First-principles data

When Ca2AuAs [#160] is calculated with r2SCAN, the formation energy from the elements is -1.01 eV per atom. When CsNaCdO2 [#12] is calculated with N12, the theoretical E_gap is 1.32 eV. When In2AlN3 [#164] (at 3 gigapascals) is calculated with r²SCAN-L, the cell volume per atom is 11.1 Å3/atom. When SO2 [P212121] (at 4 GPa) is calculated with SCAN+rVV10, the cell volume per atom is 13.4 Å3/atom. Experimentally, SO2 (Aea2) at ambient pressure has a volume of 18.45 Å³/atom (143 K, diffraction). When AuCoSe2 [#194] is calculated with HSE06 (remark: doubtful), the theoretical E_gap is 0.61 eV. We ran PBEsol on MgAgZn [I4mm] and found that its formation energy from the elements is -0.15 eV per atom. When ordered Cd0.5Zn0.5PbAs2 [#82] is calculated with PBEsol, the lowest zone-center optical phonon frequency (negative if imaginary) is 39.94 cm⁻¹. We ran HSE06 on TaWAl2 [#6] and found that its transverse elastic wave velocity in the polycrystal is 2.836 km/s and its Θ_D (elastic) is 375.3 K. When Ca3NbO4 [#13] (constrained to the Ca3VO4 lattice) is calculated with r2SCAN, the avg. NN distance r_NN is 2.292 Å and the avg. NN distance at the Nb site (6 neighbors) is 2.294 Å. We ran PBEsol on CsRbSn2O3 [#166] (at 6 gigapascals) and found that its cell volume per atom is 20.7 Å3/atom. We ran HISS+SOC on Mg5ZnTe6 [#162] ([0001] axis strained uniaxially by +2%) and found that its theoretical E_gap is 0.56 eV. When TiNi4Au [#216] is calculated with PBEsol, the formation energy from the elements is -0.35 eV per atom. When Ba2LuSbO6 [R-3m] (on the lattice of Ba2LuBiO6) is calculated with PBEsol (remark: without LO-TO splitting), the ω_max(Γ) is 684 cm⁻¹. We ran r2SCAN on Al5PAsSb3 [Imm2] (at 2 GPa) and found that its maximum distance from As to its first-shell neighbors is 2.478 Å and its volume change is -2.865 %. When SrPdZn2In [#44] is calculated with r²SCAN+SOC, the cell volume per atom is 21.8 Å3/atom. When Pd3In [Pm-3m] is calculated with PBEsol, the mean density of states in a window of roughly ±0.2 eV centred on E_F is 0.826 states/eV per atom, the ħω_p (directional average) is 5.265 eV and the ρ × λ (directional average) is 9.683 10⁻¹⁶ Ω m².